Simulation summary

Q: What does MACE-MPA-0 (machine-learned potential) give for a neutral Sb antisite on the As site in ordered InP₀.₂₅As₀.₂₅Sb₀.₅ (P3m1) (-0.75% biaxial strain in the (0001) plane of the ordered structure, 32-atom supercell, referenced to the pure elements)?
A: The defect formation energy is 0.42 eV.

Q: What does PBE0@PBE give for the (100) monoclinic ZrO₂ surface (P2₁/c) (10.1-Å-thick slab)?
A: The calculated bandgap energy is 6.13 eV.
Experimentally, bulk ZrO2 (P21/c) has a band gap of 5.3 eV.

Task: estimate the rVV10 result for the (110) surface of stishovite (SiO₂) (P4₂/mnm) (14.8-Å-thick slab).
Answer: E_vac − E_VBM 8.00 eV
Experimentally, SiO2 (amorphous) has an ionisation energy of 9.4 eV.

Task: estimate the r2SCAN result for Cu₁₅Al₄ (P4/mmm).
Answer: unit-cell parameter a 3.623 angstrom and c-axis length 17.81 angstrom

Q: What does HSEsol give for the neutral S self-interstitial in ordered PbS₀.₅Se₀.₅ (R3̄m) (28 atoms/cell)?
A: The calculated widest band gap in the vicinity of the Fermi level is 0.574 eV and the calculated E_LUMO − E_HOMO is 0.574 eV.
As measured, undoped PbS0.5Se0.5 (alloy, Fm-3m) has a band gap of 0.33 eV (300 K).

Q: What does optB88-vdW give for a 2D sheet of 2H-WTe₂ (P6₃/mmc) (2L)?
A: The average electron effective mass is 0.48 m0.

Q: What does PBEsol give for ordered GeTe₀.₂₅S₀.₇₅ (Pm3̄m)?
A: The E_f is -0.16 eV per atom.

Task: estimate the LDA result for the (111) Ge surface (slab thickness 6.6 Å, H-passivated).
Answer: E_vac − E_VBM 4.19 eV

Task: estimate the HSE06@PBE result for the (100) ordered Cs₀.₅K₀.₅HF₂ surface (I422) (11.9-Å-thick slab) (remark: doubtful: the cells may differ in a second way, such as a distortion that only some of them made, so their differences needn't come from the stated change).
Answer: CBM depth below vacuum 0.89 eV

Task: estimate the LDA result for the (100) surface of KNa2AsO4 (I-42m) (14.3 Å film).
Answer: CBM depth below vacuum 3.14 eV

Task: estimate the PBEsol result for the (10-10) surface of PtTe2 (P-3m1) (10.5 Å film).
Answer: density of electronic states g(E) within roughly 0.2 eV on either side of the Fermi level 0.336 states/eV per atom

Task: estimate the PBE+D3(BJ) result for a neutral S vacancy (site 1 of 7) in W2Mo2SeS7 (Cm) (24-atom cell).
Answer: mean outward relaxation of the nearest neighbours around the defect -0.045 angstrom and maximum host-atom displacement 0.069 angstrom

Q: What does LDA give for the (112̄0) gamma-MoC surface (P6̄m2) (8.8-Å-thick slab)?
A: The work function is 4.68 eV.
Experiment gives MoC (phase not stated) a work function of 3.8 eV.

Q: What does PBE0@PBE give for GaP?
A: The calculated bandgap energy is 2.96 eV.
Measurements on it find a band gap of 2.27 eV (zincblende, 300 K).

Task: estimate the LDA result for BaZrTe₆ (Amm2).
Answer: density of electronic states g(E) within roughly 0.4 eV on either side of the Fermi level 0.403 states/eV per atom

Task: estimate the PBE+D3(BJ) result for a 2D sheet of ordered GaTe₀.₅Se₀.₅ (P3̄m1) (1L).
Answer: cleaving energy 0.31 J m-2